Calculated properties

compound; space group; system; observed; functional; result
Na2ScPS4; P2/m; -; -; HSE; "calculated minimum direct band gap 2.114 eV; directionally averaged hole effective mass (harmonic mean) 0.394 m_e; modulus of rigidity (Hill average) 38.74 GPa; modulus of elasticity (Hill average) 94.87 GPa; ν (Hill average) 0.224; aggregate compressional wave velocity VP 6.368 km s⁻¹"
magnesium telluride; F-43m, cubic; uniaxially strained by +2% along [001], zero transverse strain; unstrained MgTe (F-43m): band gap 3.6 eV; HSE; calculated minimum direct band gap 3.134 eV